First-principles data

* orthorhombic AgInSeTe in I2$_1$2$_1$2$_1$, No. 24: r²SCAN lowest optical phonon at the zone centre (negative if imaginary) 24.40 cm⁻¹, mean lattice thermal conductivity at 300 K 1.093 W/(m K), mean lattice thermal conductivity at 300 K with a single isotope of each element 1.095 W/(m K)
* trigonal Hf$_2$S$_4$Se$_2$Ti in P-3m1, No. 164: r2SCAN+rVV10 (remark: doubtful: the gap is so narrow that the bands may be inverted) electron effective mass 0.48 electron masses
* rhombohedral BiCsF$_6$Rb$_2$ in R3, No. 146, -0.5% isotropic strain within the (0001) plane: GGA-PBEsol lowest optical phonon at the zone centre (negative if imaginary) 60.22 cm⁻¹, mean electronic relative permittivity 2.274, long-wavelength refractive index (mean over directions) 1.508, birefringence (extraordinary less ordinary index) -0.014
* BaCaNi2Si2 in P4mm: rSCAN theoretical band gap 0.00 eV
* half-Heusler NiSbY: PET-OMat-S (machine-learned potential) formation energy -0.90 eV per atom
* L12 AlCu$_3$ in Pm-3m, No. 221, at 3 gigapascals: SCAN volume 11.7 Å³ per atom
* trigonal Ga$_5$InP$_5$Sb in P3m1, No. 156, +2.4% isotropic strain within the (0001) plane: r²SCAN volume 23.4 Å³ per atom
* Sc3Bi2S in C2/m: GGA-PBEsol volume 23.0 Å³ per atom
* orthorhombic Cs$_6$Fr$_2$SeTe$_3$ in Fmm2, No. 42: r²SCAN electron effective mass 0.32 electron masses
* La2NiAs2 in I4/mmm: LDA formation energy -0.94 eV per atom
* wolframite-type GaO$_4$Ta in P2/c, No. 13, uniaxial strain ε = +0.5% along [100]: GGA-PBEsol (remark: without LO-TO splitting) highest zone-center phonon 818 cm⁻¹
* NaCl-type GaTe, uniaxial [111] strain of -3%, laterally clamped: PET-OMat-S (machine-learned potential) energy relative to the unstrained cell 4.969 meV/atom, uniaxial stress, positive in tension -2.104 GPa
* Ba2Zn3Si in P-6m2: GGA-PBEsol formation energy -0.27 eV per atom
* fluorite-type PtSn2 in Fm-3m: r²SCAN volume 22.7 Å³ per atom; vs measured: volume 22.19 Å³/atom (diffraction)
* orthorhombic N$_4$Nb$_2$RuTi in Pmm2, No. 25: PET-OMAD-S (machine-learned potential) (remark: doubtful: the cell is unstable against strain in DFT) bulk modulus 263 GPa
* hexagonal AuBaSn in P6$_3$/mmc, No. 194, -0.75% isotropic strain within the (11-20) plane: GGA-PBEsol volume 30.5 Å³ per atom
* tetragonal AgAl$_2$AuLa$_8$ in I4/mmm, No. 139: HSE bulk modulus 34 GPa
* 4H-Ge: r²SCAN lattice constant a 4.004 Å, lattice constant c 13.14 Å, density 5.289 g/cm³, mean distance to the nearest neighbour 2.452 Å, shortest distance from Ge to its first shell of neighbours 2.450 Å, longest distance from Ge to its first shell of neighbours 2.474 Å; vs measured: a = 3.99, c = 13.107 Å (4-layer polytype, powder X-ray diffraction refinement); Ge (diamond cubic, Fd-3m): density 5.323 g/cm³ (293 K)
* rhombohedral Au$_2$NiSr in R3m, No. 160: HSE density of states within about 0.2 eV of the Fermi level 0.343 states/eV per atom, mean Fermi velocity 7.807 10⁵ m/s
* Cd4SSeTe2 in I-42m: Stillinger-Weber (force field) (remark: without LO-TO splitting) highest zone-center phonon 341 cm⁻¹
* trigonal ordered PdSe$_{0.75}$S$_{1.25}$ in P3m1, No. 156: LDA volume 17.2 Å³ per atom
* tetragonal HfO$_4$Si in I4$_1$/amd, No. 141, +2% (110) biaxial strain, out-of-plane dimension fixed: HSE mean distance to the nearest neighbour 1.724 Å, shortest distance from O to its first shell of neighbours 1.639 Å, longest distance from O to its first shell of neighbours 1.639 Å
* tetragonal Ag$_2$RuSc$_3$ in P4/mmm, No. 123, uniaxial strain ε = -1% along [001]: HSE theoretical band gap 0.00 eV
* orthorhombic Li$_2$S$_3$Sn in Imm2, No. 44: RS-DDH theoretical band gap 3.09 eV; vs measured: Li2S3Sn (C2/c): band gap 2.38 eV